Computed values

Calculations on Fe9(OH)27·5H2O (P1) with r2SCAN+U+rVV10 yield a bulk modulus of 65 GPa. With r2SCAN+rVV10, we obtain for Bi2NiSiS6 (P21/c) an atomic volume of 23.2 Å³/atom. Calculations on Nb2Se3 (niobium selenide) (P6322) with r²SCAN yield an atomic volume of 21.1 Å³/atom. In the lab, Nb2Se3 (P21/m) shows a volume of 20.02 Å³/atom (diffraction). With r²SCAN, we obtain for Ba6Si (barium silicide) (P-3m1) a maximum on-site magnetic moment of 0.06 μ_B, a μ0M of 0.00 T and an energy change from FM to the most stable non-FM ordering of -12 meV per magnetic atom. With r²SCAN, we obtain for Au2Sn (Cm) (no spin) a density of 13.11 g/cm³, an atomization energy per atom of 3.42 eV per atom and a density of states at the Fermi level of 0.319 per eV per atom. Calculations on the (110) surface of KNaTc2O6 (potassium sodium technetium oxide) (Fm-3m) with r²SCAN yield a WF of 4.36 eV. Calculations on LuScCr4Si4 (lutetium scandium chromium silicide) (P21/m) with r²SCAN yield an elastic shear modulus of 84 GPa and a Young's modulus of elasticity of 197 GPa. Calculations on Sb2O3F4 (C2/c) with r²SCAN yield an atomic volume of 13.2 Å³/atom. With r²SCAN, we obtain for ThScAu2InSn (P-4m2) a magnetic moment per atom of 0.00 Bohr magnetons per atom. Calculations on ThCr2Ge2 (thorium chromium germanide) (I4/mmm) with GGA-PBEsol yield an atomic volume of 17.8 Å³/atom. Calculations on MgWMo2Se6 (P-1) with r2SCAN+rVV10 yield a magnetic moment per atom of 0.00 Bohr magnetons per atom. With r²SCAN, we obtain for the (111) surface of barium iodide (BaI2) (Fm-3m) an ionisation energy of 6.51 eV.